HfMoZn4 (F-43m) | SevenNet-0 (machine-learned potential) | polycrystalline shear modulus in the Voigt-Reuss-Hill approximation 40.27 GPa | Young's modulus (Voigt–Reuss–Hill average) 110.2 GPa | second-order elastic constant C11 186.7 GPa | second-order elastic constant C12 114.5 GPa | second-order elastic constant C44 43.33 GPa | polycrystalline Poisson's ratio ν (Hill average) 0.367
Fe3Ge (Pm-3n) | DFT (PBEsol) (remark: without LO-TO splitting) | top zone-centre optical mode 365 1/cm
Mg4ZnS2Te2Se (Cm) | DFT (PBEsol) | vL (polycrystal) 4.452 km/s | polycrystalline transverse sound velocity 2.153 km/s | elastic Debye temperature θD 242.3 K
CNH6F (R3m), +0.5% biaxial strain in the (0001) plane | HSE06+D3 (remark: doubtful: two programs disagree under rVV10) | cell parameter along the c axis 13.27 Å
ZrZn6 (Fm-3m) | MACE-MPA-0 (machine-learned potential) | polycrystalline shear modulus in the Voigt-Reuss-Hill approximation 32.32 GPa | Young's modulus (Voigt–Reuss–Hill average) 85.05 GPa | second-order elastic constant C11 106.6 GPa | second-order elastic constant C12 62.12 GPa | second-order elastic constant C44 41.53 GPa | polycrystalline Poisson's ratio ν (Hill average) 0.316
SrCa2Ga3 (P4/mmm) | r2SCAN+SOC | mean atomic volume 26 Å^3/atom
Nb2PtPd3 (Pmm2) | DFT (PBEsol) | intrinsic resistivity at 300 K 12 uOhm cm
NaAgGa2S2Te2 (C2) | DFT (PBEsol) | electron effective mass 0.14 m₀
TiFe2Co2Au (Imm2) | r2SCAN meta-GGA (remark: doubtful) | average distance between Fe and its 6 nearest neighbours 2.402 Å
ordered Hf0.5Zr0.5B2 (Pmmm) | DFT (PBEsol) | density of electronic states g(E) within roughly 0.2 eV on either side of the Fermi level 0.093 states/eV per atom | polycrystalline shear modulus in the Voigt-Reuss-Hill approximation 251.0 GPa | Young's modulus (Voigt–Reuss–Hill average) 568.8 GPa | polycrystalline Poisson's ratio ν (Hill average) 0.133 | vL (polycrystal) 8.236 km/s | polycrystalline transverse sound velocity 5.359 km/s [measured: Hf0.5Zr0.5B2 (alloy, P6/mmm): Young's modulus 528.2 GPa (98% dense, micro-indentation)]
Mg2ZnGa5 (Cmmm) | r2SCAN meta-GGA | density of electronic states g(E) within roughly 0.2 eV on either side of the Fermi level 0.338 states/eV per atom
SrH2 (Fm-3m) | DSH | computed VBM–CBM gap 2.8 eV